DFT results

| crystal | space group | case | method | result | lab value |
|---|---|---|---|---|---|
| monoclinic Pb3ZrTi2O9 | Pm | +0.75% biaxial strain in the (001) plane | PBEsol | cell parameter a 5.831 angstrom; cell parameter along the b axis 3.992 angstrom; cell length c 8.885 angstrom; density 7.944 g/cm3; average nearest-neighbor distance 2.017 angstrom; shortest Pb–X distance (X in the first shell) 2.408 angstrom | - |
| tetragonal EuNi2As2 | I4/mmm | +1.6% biaxial strain in the (001) plane | PBE | cell parameter a 4.175 angstrom; cell length c 9.976 angstrom; density 8.007 g/cm3; average nearest-neighbor distance 2.556 angstrom; shortest As–X distance (X in the first shell) 2.384 angstrom; longest As bond length in the first coordination shell 2.384 angstrom | unstrained EuNi2As2 (tetragonal ThCr2Si2-type, I4/mmm): a = 4.114, c = 10.091 Å (single crystal, 300 K, diffraction) |
| rhombohedral CuNiF3 | R-3c | - | PBE+U | cell parameter a 5.392 angstrom; cell length c 13.91 angstrom | - |
| TiRuIrAl | P4mm | - | PBEsol | cell parameter a 3.040 angstrom; cell length c 5.987 angstrom; density 11.05 g/cm3; average nearest-neighbor distance 2.601 angstrom; shortest Ir–X distance (X in the first shell) 2.626 angstrom; longest Ir bond length in the first coordination shell 3.040 angstrom | - |
| monoclinic Li3Al2Bi2 | C2/m | +1% biaxial strain in the (010) plane | PBEsol | cell parameter a 16.83 angstrom; cell parameter along the b axis 4.506 angstrom; cell length c 4.407 angstrom; density 5.032 g/cm3; average nearest-neighbor distance 2.822 angstrom; shortest Bi–X distance (X in the first shell) 2.791 angstrom | - |
| orthorhombic PdSn | Pnma | - | PBEsol | cell parameter a 6.129 angstrom; cell parameter along the b axis 3.932 angstrom; cell length c 6.300 angstrom; density 9.850 g/cm3; average nearest-neighbor distance 2.659 angstrom; shortest distance between palladium and a neighbouring atom 2.659 angstrom | a = 6.13, b = 3.87, c = 6.32 Å (diffraction, on the paper's own axes) |
| tetragonal ZnSn3O4 | P4mm | at 3 GPa | PBE+D3(BJ) | cell parameter a 5.337 angstrom; cell length c 4.409 angstrom; density 6.419 g/cm3; average nearest-neighbor distance 2.087 angstrom; shortest Zn–X distance (X in the first shell) 2.017 angstrom; longest Zn bond length in the first coordination shell 2.017 angstrom | - |
| tetragonal Sr2CoAu2O6 | I4/mmm | - | PBE+U | cell parameter a 3.737 angstrom; cell length c 21.76 angstrom | - |
| WMoO6 | P4/n | - | PBE | cell parameter a 5.262 angstrom; density 5.471 g/cm3; average nearest-neighbor distance 1.815 angstrom | - |
| TiVO4 | I-4m2 | -2% biaxial strain in the (110) plane | PBEsol | cell parameter a 3.745 angstrom; cell length c 9.175 angstrom; density 4.204 g/cm3; average nearest-neighbor distance 1.904 angstrom; shortest V–X distance (X in the first shell) 1.897 angstrom; longest V bond length in the first coordination shell 1.913 angstrom | - |
| orthorhombic Ti4V4CN7 | Amm2 | - | PBEsol | cell parameter a 4.161 angstrom; cell parameter along the b axis 8.320 angstrom; cell length c 8.330 angstrom; density 5.819 g/cm3; average nearest-neighbor distance 2.052 angstrom | - |
| orthorhombic NbWMo2S8 | Imm2 | +0.5% biaxial strain in the (010) plane | r²SCAN+D3(BJ) | cell parameter a 3.228 angstrom; cell parameter along the b axis 24.40 angstrom; cell length c 5.598 angstrom; density 5.462 g/cm3; average nearest-neighbor distance 2.413 angstrom; shortest S–X distance (X in the first shell) 2.401 angstrom | - |
| monoclinic Li3V3S5Se | Cm | -0.75% biaxial strain in the (001) plane | PBEsol | cell parameter a 17.00 angstrom; cell parameter along the b axis 3.272 angstrom; cell length c 6.322 angstrom; density 3.898 g/cm3; average nearest-neighbor distance 2.363 angstrom; shortest S–X distance (X in the first shell) 2.226 angstrom | - |
| InAl2P3 | Cmc21 | - | PBE | cell parameter a 11.95 angstrom; cell parameter along the b axis 6.903 angstrom; cell length c 6.542 angstrom; density 3.220 g/cm3; average nearest-neighbor distance 2.411 angstrom; shortest Al–X distance (X in the first shell) 2.377 angstrom | - |
| orthorhombic Mg3SmMnCu | Cmmm | - | PBE | cell parameter a 13.00 angstrom; cell parameter along the b axis 20.15 angstrom; cell length c 3.894 angstrom | - |
| monoclinic K2V9O19 | C2/m | - | PBE+U | cell parameter a 12.66 angstrom; cell parameter along the b axis 3.838 angstrom; cell length c 15.51 angstrom; lattice angle β of the conventional cell 104.1 deg | - |
| rhombohedral LaYCr2O6 | R3 | at 2.5 GPa | PBE | cell parameter a 5.481 angstrom; cell length c 13.18 angstrom; density 6.217 g/cm3; average nearest-neighbor distance 2.039 angstrom; shortest Y–X distance (X in the first shell) 2.255 angstrom; longest Y bond length in the first coordination shell 2.462 angstrom | - |
| empressite (AgTe) | - | -2.4% biaxial strain in the (001) plane | PBE | cell parameter a 19.62 angstrom; cell parameter along the b axis 8.780 angstrom; cell length c 4.994 angstrom; density 7.272 g/cm3; average nearest-neighbor distance 2.809 angstrom; shortest Te–X distance (X in the first shell) 2.784 angstrom | AgTe (Pnma): a = 20.1, b = 8.882, c = 4.614 Å (diffraction, on the paper's own axes); unstrained AgTe (empressite, Pnma): density 7.51 g/cm³ (298 K, specific gravity) |
| orthorhombic Cs2Ni3P2Br2 | Fmm2 | at 2 GPa | PBEsol | cell parameter a 6.021 angstrom; cell parameter along the b axis 13.46 angstrom; cell length c 10.45 angstrom; density 5.203 g/cm3; average nearest-neighbor distance 2.500 angstrom; mean Br-site bond distance (CN = 3) 2.422 angstrom | - |
| tetragonal AgCuSn | I4/mmm | +1.2% uniaxial strain along [110] | PBE | cell parameter a 4.244 angstrom; cell length c 12.74 angstrom; density 8.398 g/cm3; average nearest-neighbor distance 2.743 angstrom; shortest Sn–X distance (X in the first shell) 2.803 angstrom; longest Sn bond length in the first coordination shell 3.028 angstrom | - |
| moschelite (HgI) | I4/mmm | at 2 GPa | r²SCAN+D3(BJ) | cell parameter a 4.721 angstrom; cell length c 11.73 angstrom; density 8.325 g/cm3; average nearest-neighbor distance 2.702 angstrom; shortest Hg–X distance (X in the first shell) 2.617 angstrom; longest Hg bond length in the first coordination shell 2.787 angstrom | HgI (tetragonal, I4/mmm) at ambient pressure: density 7.7 g/cm³ (X-ray density); HgI (I4/mmm) at ambient pressure: a = 4.897, c = 11.649 Å (single crystal, 150 K, single-crystal X-ray diffraction) |
| rhombohedral CdZnAsCl | R3m | at 2 GPa | PBEsol | cell parameter a 4.087 angstrom; cell length c 19.93 angstrom; density 4.979 g/cm3; average nearest-neighbor distance 2.473 angstrom; shortest As–X distance (X in the first shell) 2.362 angstrom; longest As bond length in the first coordination shell 2.508 angstrom | - |
| orthorhombic Ru3Ir5 | Amm2 | -1.2% biaxial strain in the (001) plane | r²SCAN | cell parameter a 4.295 angstrom; cell parameter along the b axis 5.391 angstrom; cell length c 9.544 angstrom; density 19.00 g/cm3; average nearest-neighbor distance 2.658 angstrom; shortest Ir–X distance (X in the first shell) 2.657 angstrom | - |
| tetragonal Ga4P2AsSb | I-4 | +0.8% biaxial strain in the (110) plane | PBEsol | cell parameter a 5.674 angstrom; cell length c 11.36 angstrom; density 4.881 g/cm3; average nearest-neighbor distance 2.413 angstrom; shortest As–X distance (X in the first shell) 2.476 angstrom; longest As bond length in the first coordination shell 2.486 angstrom | - |
| tetragonal Ti2CrMoAl12 | P4/mmm | - | PBEsol | cell parameter a 3.790 angstrom; cell length c 16.71 angstrom; density 3.925 g/cm3; average nearest-neighbor distance 2.680 angstrom; shortest Mo–X distance (X in the first shell) 2.680 angstrom; longest Mo bond length in the first coordination shell 2.846 angstrom | - |
| CdZnO2 | P3m1 | - | PBEsol | cell parameter a 3.385 angstrom; cell length c 16.87 angstrom; density 6.242 g/cm3; average nearest-neighbor distance 2.048 angstrom; shortest Cd–X distance (X in the first shell) 2.159 angstrom; longest Cd bond length in the first coordination shell 2.205 angstrom | - |
| La2Ni7 | R-3m | +1% biaxial strain in the (0001) plane | PBEsol | cell parameter a 5.001 angstrom; cell length c 36.03 angstrom; density 8.793 g/cm3; average nearest-neighbor distance 2.530 angstrom; shortest Ni–X distance (X in the first shell) 2.422 angstrom; longest Ni bond length in the first coordination shell 2.848 angstrom | unstrained La2Ni7 (Ce2Ni7 type, P63/mmc): density 8.36 g/cm³ (X-ray density, X-ray powder diffraction) |
| hexagonal RbBe3NiF9 | P-6c2 | - | PBE+U | cell parameter a 6.745 angstrom; cell length c 9.743 angstrom | - |
| trigonal CoZn5O6 | P3m1 | +1% biaxial strain in the (0001) plane | PBEsol | cell parameter a 3.255 angstrom; cell length c 15.53 angstrom; density 5.614 g/cm3; average nearest-neighbor distance 1.971 angstrom; shortest Co–X distance (X in the first shell) 1.951 angstrom; longest Co bond length in the first coordination shell 1.966 angstrom | - |
| monoclinic CrFeCl4 | Cm | -2.4% biaxial strain in the (001) plane | rev-vdW-DF2 | cell parameter a 6.142 angstrom; cell parameter along the b axis 3.375 angstrom; cell length c 11.80 angstrom; density 3.393 g/cm3; average nearest-neighbor distance 2.403 angstrom; shortest Fe–X distance (X in the first shell) 2.439 angstrom | - |
| ZrTi2NbN4 | Cmmm | - | PBEsol | cell parameter a 6.150 angstrom; cell parameter along the b axis 8.686 angstrom; cell length c 3.078 angstrom; density 6.783 g/cm3; average nearest-neighbor distance 2.163 angstrom | - |
| orthorhombic In2Al2SbAs2P | Pmm2 | - | PBE | cell parameter a 4.247 angstrom; cell parameter along the b axis 8.497 angstrom; cell length c 6.009 angstrom; density 4.489 g/cm3; average nearest-neighbor distance 2.534 angstrom | - |